DFT results

compound & space group & system & functional & remark & result & experimental value \\
\hline
theta-Al2O3 & C2/m & +1.2% uniaxial strain along [100] & r2SCAN meta-GGA & - & hole eff. mass (directional harmonic avg.) 3.974 m0; total energy per atom referenced to zero strain 0.823 meV atom⁻¹; stress along the uniaxial loading direction (positive for tension) 2.605 GPa & - \\
TiNi5Cu10 & Cmmm & - & DFT (PBEsol) & - & V/N 11.3 A^3/atom & - \\
orthorhombic bismuth sulphide & Pccn & +0.8% biaxial strain in the (001) plane & MACE-MPA-0 (machine-learned potential) & - & V/N 30.1 A^3/atom & unstrained Bi2S3 (Pnma): volume 24.91 Å³/atom (diffraction) \\
orthorhombic LaCrB4 & No. 65 & - & PET-OMat-S (machine-learned potential) & - & V/N 10.8 A^3/atom & - \\
tetragonal TaZnAl$_{2}$ & P4/mmm & - & r2SCAN meta-GGA & - & K$_{0}$ 140 GPa & - \\
MgMnTeO6 & P312 & at 4 GPa & r2SCAN meta-GGA & not the ground state & V/N 10.4 A^3/atom & - \\
tetragonal WAg$_{5}$Zn$_{4}$ & P4/mmm & - & r2SCAN meta-GGA & - & density of states N(E) averaged over approximately E$_{F}$ ± 0.2 eV 0.349 states/eV per atom & - \\
monoclinic Fe$_{5}$Ni$_{4}$Si$_{3}$ & C2/m & - & N12 & doubtful: it includes the strain energy of another functional's geometry & energy relative to the Imm2 ordering with 67% unlike pairs -16.84 meV atom⁻¹ & - \\
tetragonal Fe$_{2}$Rh$_{4}$InGa & P4/mmm & - & MGGAC & - & magnetization M 1.12 μB/atom & - \\
orthorhombic Ca$_{2}$Mg$_{2}$SiGe & Pmc2$_{1}$ & - & r2SCAN meta-GGA & - & calculated energy band gap 0.15 eV & - \\
As2Se3 & - & sheet & HSE06@PBE & - & ionisation energy 5.36 eV & - \\
CsKCu2C4 & P4/mmm & on the lattice of KRbCu2C4 & HSE06 hybrid DFT & - & strong-absorption onset (α = 10 μm⁻¹) 2.927 eV; reflectivity R(λ = 589 nm) 12.15 %; real part of the complex refractive index at 589 nm 2.070; optical constant k at λ = 589 nm 0.000; real part of the complex refractive index at 193 nm 1.262; optical constant k at λ = 193 nm 0.387 & - \\
monoclinic OsHBr$_{2}$Cl$_{4}$ & C2/m & -1% biaxial strain in the (100) plane & rev-vdW-DF2 & - & magnetization M 0.38 μB/atom & - \\
Hf2VWC4 & C2/m & - & LAK & - & density of states N(E) averaged over approximately E$_{F}$ ± 0.2 eV 0.349 states/eV per atom & - \\
thiourea (thiocarbamide) & Pnma & at 4 GPa & r²SCAN+D3(BJ) & - & m$_{e}$* 1.23 m0 & - \\
tetragonal Rh$_{8}$Ni & I4/mmm & at 4 GPa & r2SCAN meta-GGA & - & density of states N(E) averaged over approximately E$_{F}$ ± 0.2 eV 1.481 states/eV per atom & - \\
trigonal BeCd$_{5}$S$_{2}$Te$_{4}$ & P3m1 & - & TASK & - & calculated energy band gap 1.47 eV & - \\
tetragonal Fe$_{2}$TlSe$_{2}$ & I4/mmm & - & PBEsol+DMFT & - & largest long-lived d-shell local moment in the paramagnetic state 2.404 μB; max. instantaneous d moment 2.681 μB & - \\
hexagonal Pd$_{2}$Si$_{3}$ & P6$_{3}$/mmc & - & DFT (PBEsol) & - & minimum optical phonon frequency ω$_{min}$ at the Γ point (imaginary modes negative) 16.77 cm-1 & - \\
tetragonal Sc$_{2}$PtCu$_{2}$ & I4/mmm & - & vdW-DF & - & calculated energy band gap 0.00 eV & - \\
ZrTiO4 & R-3m & - & r²SCANh & - & calculated minimum direct band gap 3.107 eV & ZrTiO4 (alloy, Pbcn): band gap 3.65 eV (diffuse reflectance at room temperature) \\
Sc2TiInO6 & R3 & at 6 GPa & DFT-LDA & doubtful: the smearing may have much effect on the result & density of states N(E) averaged over approximately E$_{F}$ ± 0.2 eV 0.500 states/eV per atom; spin polarisation near the Fermi level 53.28 %; maximum spin magnetic moment on a single atom 0.467 μB & - \\
trigonal RbKPb$_{2}$Sb$_{2}$ & P3m1 & - & DFT (PBEsol) & - & ΔH$_{f}$ -0.28 eV/atom & - \\
tetragonal Y$_{2}$Ni$_{3}$ZnGe$_{4}$ & P$\bar{4}$m2 & - & MACE-MPA-0 (machine-learned potential) & - & V/N 16.7 A^3/atom & - \\
kesterite-type Cu$_{2}$ZnGeTe$_{4}$ & - & - & vdW-DF2 & - & V/N 31.1 A^3/atom & - \\
rhombohedral Ti$_{3}$Nb$_{3}$Pb$_{2}$ & R32 & - & MS0 & - & magnetization M 0.23 μB/atom & - \\
tetragonal Nd$_{2}$FeNiO$_{6}$ & P4/mmm & - & DFT (PBEsol) & - & ΔH$_{f}$ -2.27 eV/atom & - \\
orthorhombic zinc germanium dinitride & Pna2$_{1}$ & +2% uniaxial strain along [001], other dimensions held & HSE06 hybrid DFT & - & calculated energy band gap 3.04 eV & unstrained ZnGeN2 (Pna21): band gap 3.2 eV \\
orthorhombic MgCu$_{2}$SiS$_{4}$ & Pmn2$_{1}$ & +1.5% biaxial strain in the (100) plane & MACE-MPA-0+D3(BJ) (machine-learned potential) & - & V/N 18.6 A^3/atom & unstrained MgCu2SiS4 (Pmn21): volume 18.83 Å³/atom (293 K, diffraction) \\
orthorhombic Hf$_{3}$PN & Cmcm & - & optB88-vdW & - & density of states N(E) averaged over approximately E$_{F}$ ± 0.2 eV 0.296 states/eV per atom & - \\
trigonal HfZrVSe$_{6}$ & P3m1 & - & DFT-LDA & - & density of states N(E) averaged over approximately E$_{F}$ ± 0.2 eV 0.607 states/eV per atom; spin polarisation near the Fermi level 49.79 %; maximum spin magnetic moment on a single atom 1.674 μB & - \\
monoclinic NiPdTi$_{2}$ & Pm & - & rMS-RPBEl & doubtful: it includes the strain energy of another functional's geometry & ΔH$_{f}$ -0.45 eV/atom & - \\